crystal; symmetry; system; observed; theory; remark; result
2H-SiGe; -; +3.6% biaxial strain in the (0001) plane, other dimensions held; -; PBE; -; "strain energy 31.71 meV atom⁻¹; mean in-plane stress σ∥ (positive = tensile) 5.800 GPa"
α-Mg; -; +3% biaxial strain in the (0001) plane, other dimensions held; -; PBEsol; doubtful; strain energy 10.69 meV atom⁻¹
ZrS; No. 129; +4.5% shear strain between [100] and [001]; -; PBEsol; -; bulk resistivity at room temperature 37 μΩ-cm
NiAs-type PdSb; -; -; volume = 20.10 Å³/atom (diffraction); PBE; -; average volume per atom 21 Å³ per atom
GaAlAs2; No. 156; -; Al0.5Ga0.5As (alloy, F-43m): thermal conductivity = 11 W/(m K) (alloy); PBEsol; -; "minimum optical phonon frequency ω_min at the Γ point (imaginary modes negative) 59.87 cm^-1; Tr(κL)/3 at 300 K 31.73 W/m-K; basal-plane (⊥ c) lattice thermal conductivity at T = 300 K 34.43 W/m-K; isotropic average of the lattice thermal conductivity tensor at 300 K in the absence of isotopic disorder 32.13 W/m-K"
MgZnSe2; No. 156; -1% biaxial strain in the (0001) plane; -; PBE; -; harmonic mean of the directional hole effective masses 0.347 m_0
IrCu2Al3; No. 123; -; -; PET-OMAD-S (machine-learned potential); -; average volume per atom 13 Å³ per atom
HfTa2CN2; P3m1; on the lattice of HfZr2CN2; -; PBE; -; N(E) within ~0.2 eV of EF 0.429 states/eV per atom
Ti3SiCN3; No. 99; -; -; SevenNet-l3i5 (machine-learned potential); -; formation energy per atom -1.1 eV per atom
TaNb; No. 221; on the lattice of TaMo; -; PBE; -; "N(E) within ~0.2 eV of EF 1.373 states/eV per atom; mean Fermi speed 5.693 10⁵ m/s"
zinc-blende BAs; -; +3% biaxial strain in the (001) plane; unstrained BAs (zinc blende, F-43m): smallest direct gap = 4.12 eV (300 K, spectroscopic ellipsometry); HSE06+D3(BJ); -; calculated Eg (direct) 3.599 eV
PtSn2; No. 225; on the lattice of PtAl2; -; r2SCAN; -; "dimensionless electron–phonon coupling λel-ph 0.308; electronic mean free path ℓ at 300 K 17.70 nm"
rock-salt PbTe; Fm-3m; -; bulk modulus = 40.9 GPa (cubic, 302 K); LDA; -; B0 49 GPa
B1 RbF; -; at 2 GPa; -; rSCAN; -; electron effective mass m* 0.46 m_0
Ag; -; +1.5% biaxial strain in the (001) plane, other dimensions held; unstrained Ag (fcc, Fm-3m): resistivity = 1.62 μΩ cm (293 K); r2SCAN; -; bulk resistivity at room temperature 2 μΩ-cm
LuTl3; No. 221; -; -; PET-OMAD-S (machine-learned potential); -; minimum optical phonon frequency ω_min at the Γ point (imaginary modes negative) 54.88 cm^-1
rock-salt LiCl; -; -; band gap = 9.4 eV; GW (G0W0 from PBE); -; calculated Eg (direct) 9.081 eV
sulvanite Cu3NbSe4; -; -; -; PET-OMAD-S (machine-learned potential); -; B0 37 GPa
D022-TiGa3; -; -; volume = 15.67 Å³/atom (diffraction); PBE+SOC; -; average volume per atom 16 Å³ per atom
zinc-blende AlP; No. 216; at 3 GPa; -; r2SCAN+D3(BJ); -; average volume per atom 20 Å³ per atom
GaAl2BN4; No. 121; -; -; PBEsol; -; "C13 171.2 GPa; C33 344.7 GPa; C44 201.9 GPa; VRH Poisson's ratio 0.238; empirically predicted hardness HV 22.14 GPa; longitudinal acoustic velocity (polycrystalline average) 10.04 km s⁻¹"
smithsonite (ZnCO3); -; -; -; PBEsol; -; harmonic mean of the directional hole effective masses 1.658 m_0
AlBN2; No. 156; +2.4% biaxial strain in the (10-10) plane, other dimensions held; -; PET-OMat-S (machine-learned potential); -; "strain energy 17.29 meV atom⁻¹; mean in-plane stress σ∥ (positive = tensile) 13.23 GPa"
CuIr; No. 123; -; -; r2SCAN; -; "(ρλ)_c 5.523 10⁻¹⁶ Ω m²; VRH Poisson's ratio 0.362; longitudinal acoustic velocity (polycrystalline average) 4.650 km s⁻¹; polycrystalline shear wave velocity 2.161 km s⁻¹; θD from the mean sound velocity 307.7 K"
delafossite CuAlO2; No. 166; +1.5% uniaxial strain along [11-20]; unstrained CuAlO2 (delafossite 3R, R-3m): hole mass = 0.9 m_e (single crystal, in the basal plane, 300 K, ARPES); PBEsol; doubtful; harmonic mean of the directional hole effective masses 2.092 m_0
L12 TiIr3; -; -; -; vdW-DF2; -; B0 231 GPa
Zr2CN; No. 187; -; -; PBEsol; -; "a 3.214 angstrom; unit cell dimension c 10.98 angstrom; mass per unit volume 7.047 g/cc; mean NN distance 2.283 angstrom"
TaMo3; P4/mmm; on the lattice of WMo3; -; LDA; doubtful; N(E) within ~0.2 eV of EF 0.515 states/eV per atom
C14 SrMg2; -; on the lattice of BaMg2; -; PBEsol; -; N(E) within ~0.4 eV of EF 0.757 states/eV per atom
WGeC2; P3m1; -; -; PBEsol; -; B0 206 GPa
fluorite-type CoSi2; -; -; volume = 12.87 Å³/atom (diffraction); PBE; -; average volume per atom 13 Å³ per atom
SrCa; No. 123; -; -; PBE; -; average volume per atom 48 Å³ per atom